Calculated properties

Mg5SnO6 (C2/m, no. 12); SevenNet-0 (machine-learned potential); compression modulus: 135 GPa
In2Ga3AlP6 (Cm, no. 8), at 9 GPa; DFT-PBEsol (remark: doubtful: the average over energy may be far from the value at the Fermi level itself, and can even change the other way); mean density of states in a window of roughly ±0.4 eV centred on E_F: 0.281 states/eV per atom
B5P3As2 (R3m, no. 160), +2% biaxial strain in the (0001) plane; GFN1-xTB (tight binding); volume per atom: 13 A^3/atom
Al2PAs (Cc, no. 9); PBE+D3(BJ); harmonic mean of the directional hole effective masses: 0.293 m_0; ΔE relative to the Cm configuration: 0.000 meV atom⁻¹
Ca2ZrTiO4S2 (I4mm, no. 107); DFT (LDA); ρ_calc: 3.668 g/cc; avg. NN distance r_NN: 2.100 Å; lattice constant a: 5.353 Å; c lattice constant: 10.98 Å; average nearest-neighbor distance at the 4-coordinate Ca site: 2.357 Å
In2Ga3N5 (R3m, no. 160); DFT-PBE; ρ_calc: 6.273 g/cc; avg. NN distance r_NN: 2.000 Å; lattice constant a: 3.357 Å; c lattice constant: 41.41 Å; average nearest-neighbor distance at the 4-coordinate N site: 2.063 Å
KTaO3 (potassium tantalum oxide) (R-3, no. 148); DFT-PBE (remark: doubtful: it includes the strain energy of another functional's geometry); enthalpy of formation: -2.7 eV/atom [experiment: KTaO3 (perovskite, Pm-3m): formation enthalpy -1408 kJ/mol, or -2.919 eV/atom (powder, calorimetry)]
Ge2Sc2Te5 (P-3m1, no. 164); rVV10; lowest q = 0 optical phonon frequency ν_opt (minus sign if imaginary): -28.89 cm⁻¹
Ru2NbN3 (P-3m1, no. 164); SevenNet-0 (machine-learned potential) (remark: doubtful: it relaxed to a cell whose proportions differ from the given one's by over 8%); lowest q = 0 optical phonon frequency ν_opt (minus sign if imaginary): -76.13 cm⁻¹
wurtzite zinc(II) oxide (P6_3mc, no. 186), +1.8% shear strain between [0001] and [11-20]; DFT-PBE; calculated E_gap: 0.7 eV [experiment: unstrained ZnO (P63mc): band gap 3.3 eV (298 K)]
Ti2V2Si3Ge (Pm), -2% uniaxial strain along [010]; DFT-PBE; mean density of states in a window of roughly ±0.2 eV centred on E_F: 0.703 states/eV per atom; strain-induced change in total energy: 3.085 meV atom⁻¹; tension-positive uniaxial stress: -3.425 GPa
Pb2ZrTiO6 (lead zirconate titanate 50/50) (R3m, no. 160); AM05; calculated E_gap: 2.6 eV